Computed values

GGA-PBEsol gives CoPdNi [I4mm] a frequency of the lowest Γ-point optical mode (negative values denote imaginary frequencies) of 148.0 cm-1.
GGA-PBEsol predicts that the (11-20) surface of RuCoCu2 [P3m1] (6.4 Å thick layer) has an average nearest-neighbor distance of 2.422 Å, a height difference between the highest and lowest nuclei in the film of 5.064 Å and a minimum interatomic distance of 2.356 Å.
r²SCAN gives an Al atom occupying a Si lattice site in MoSiAs [P4/nmm] (substituted fraction x = 1/8) a substitution energy E_sub of -0.33 eV.
r²SCAN gives the (10-10) surface of Ti3CN2 [P-3m1] (7.9 Å film) an average DOS within approximately ±0.2 eV of the Fermi level of 0.405 states/eV per atom.
GGA-PBEsol predicts that the (10-10) surface of Au2CuSn3 [P-3m1] (3.7 Å thick layer) has a work function of 4.42 eV.
HSE06@PBE predicts that the (010) surface of NaLiS2 [C2/m] (9.2 Å thick layer) has an ionisation energy of 5.59 eV.
r²SCAN gives In3SbP2 [I-4m2] a volume of 28.7 Å^3/atom.
GGA-PBEsol gives a C atom occupying a N lattice site (site 1 of 6) in GaAl5N6 [Cm] (8.33% C-doped) a total magnetic moment per cell of 1 μ_B and a maximum site-projected spin moment of 0.182 μ_B.
DFT-LDA gives the neutral Ti vacancy (14-fold site) in Ti6BSi2 [P-62m] (supercell of 27 atoms) an average DOS within approximately ±0.4 eV of the Fermi level of 0.913 states/eV per atom.
r²SCAN gives the (110) surface of CsCl-type CsH [Pm-3m] (10.9 Å film) (remark: doubtful: it includes the strain energy of another functional's geometry) an E_surf of 0.20 J m-2.
optB88-vdW predicts that the (001) surface of rock-salt NbC [Fm-3m] (6.7 Å film) has a work function of 3.99 eV. Experiment gives NbC (Fm-3m) a work function of 4.1 eV.
r2SCAN+D3(BJ) gives TiW2ReS8 [Pmm2] a formation energy from the elements of -0.95 eV per atom.